rocksalt TiN
functional: GGA-PBE
volume: 10 Å^3/atom
expt.: volume = 9.49 Å³/atom (diffraction)

hexagonal Ti2P (#189)
functional: r²SCAN
volume: 15 Å^3/atom

PbSi4C5 (I-4)
functional: PBE+D3(BJ)
electron band mass: 0.35 mₑ

rhombohedral Zn6TeSe5 (#155)
functional: MACE-MPA-0 (machine-learned potential)
formation energy per atom: -0.4 eV/atom

rhombohedral TiMoN2 (#166), P = 3 GPa
functional: GGA-PBE
volume: 10 Å^3/atom

orthorhombic CaAl2HfO6 (#44)
functional: GGA-PBEsol
computed min. direct gap: 4.082 eV

trigonal SnGeSi2O8 (#143)
functional: rigid-ion Morse (force field)
volume: 19 Å^3/atom

hexagonal In2SeS (#187), under biaxial strain of -2% in the (0001) plane
functional: r2SCAN+rVV10
electron band mass: 0.16 mₑ

orthorhombic AgCu3O8 (#38)
functional: MACE-MPA-0 (machine-learned potential)
remark: doubtful: it relaxed to a cell whose proportions differ from the given one's by over 8%
wavenumber of the lowest-lying optical phonon at the Brillouin zone centre (negative if imaginary): -353.1 cm^-1

trigonal Hg2SSe (#156)
functional: PBEsol+U
volume: 27 Å^3/atom

orthorhombic In2Ga2N3As (#25)
functional: PET-MAD-S 1.6 (machine-learned potential)
formation energy per atom: -0.1 eV/atom

beta-GaS (#194), under biaxial strain of +4.5% in the (0001) plane
functional: PBE+D3(BJ)
remark: without LO-TO splitting
maximum zone-center phonon frequency (no LO-TO splitting): 330 cm^-1
expt.: unstrained GaS (β, P63/mmc): highest zone-centre phonon = 360.7 cm⁻¹ (298 K, A1g mode, Raman)

Na3Cl2Br (I4/mmm), +2% biaxial strain in the (110) plane
functional: GGA-PBEsol
strain perpendicular to the (110) plane: -0.807 %

PdRu (P4/mmm), on the lattice of NiRu
functional: PET-OMat-S (machine-learned potential)
bulk elastic modulus: 482 GPa

monoclinic Ge5Si3 (#8), under biaxial strain of +3% in the (001) plane
functional: GGA-PBEsol
volume: 23 Å^3/atom

Mg2SnTiO6 (P4mm)
functional: GGA-PBE
formation energy per atom: -2.3 eV/atom

monoclinic ZrW5N6 (#12)
functional: r²SCAN
mean density of states in a window of roughly ±0.4 eV centred on EF: 0.398 states/eV per atom

tetragonal Mg3Zn2S5 (#139)
functional: GGA-PBEsol
computed band gap Eg: 0.6 eV

tetragonal Bi2ScAlO6 (#123)
functional: GGA-PBEsol
computed band gap Eg: 1.0 eV

rhombohedral Li4Ag2ZnGe (#160)
functional: SevenNet-0 (machine-learned potential)
formation energy per atom: -0.3 eV/atom

monoclinic CrMoN2 (#8), (100) biaxial strain, ε∥ = +2.4%, ε⊥ = 0
functional: SevenNet-l3i5 (machine-learned potential)
strain energy per atom: 23.96 meV/atom
mean in-plane stress (negative in compression): 16.32 GPa

rhombohedral CsAsF6 (#148), in the unit cell of RbAsF6
functional: r²SCAN
avg. NN distance rNN: 1.897 Å
mean distance d_avg of the 12 nearest atoms from the Cs site: 3.047 Å

WC-type CrC, under biaxial strain of -3% in the (0001) plane
functional: MACE-MPA-0 (machine-learned potential)
remark: without LO-TO splitting
maximum zone-center phonon frequency (no LO-TO splitting): 454 cm^-1

WReS4, isolated sheet, uniaxial strain εyy = +2%, y in-plane and ⊥ shortest lattice vector
functional: r²SCAN
mean density of states in a window of roughly ±0.2 eV centred on EF: 0.422 states/eV per atom

trigonal SnGe7 (#156)
functional: PET-OMAD-S (machine-learned potential)
formation energy per atom: 0.0 eV/atom

monoclinic ScInAlN3 (#8)
functional: HSE06
computed band gap Eg: 2.9 eV

tetragonal KNa2AgO2 (#107)
functional: r²SCAN
formation energy per atom: -1.1 eV/atom

NbSb2 (C2/m), -3.6% biaxial strain in the (010) plane
functional: GGA-PBEsol
mean density of states in a window of roughly ±0.2 eV centred on EF: 0.204 states/eV per atom

monoclinic YScTa2O8 (#3), uniaxial strain ε = +1% along [010]
functional: GGA-PBE
volume: 12 Å^3/atom

rhombohedral Si4GeSn3 (#160), under biaxial strain of -0.8% in the (0001) plane
functional: GFN1-xTB (tight binding)
volume: 26 Å^3/atom

cubic TiMg (#221)
functional: MACE-MPA-0 (machine-learned potential)
volume: 19 Å^3/atom

tausonite (SrTiO3), uniaxial strain ε = +1% along [110]
functional: HSEsol
computed min. direct gap: 3.581 eV
expt.: unstrained SrTiO3 (perovskite, Pm-3m): smallest direct gap = 3.75 eV (ellipsometry)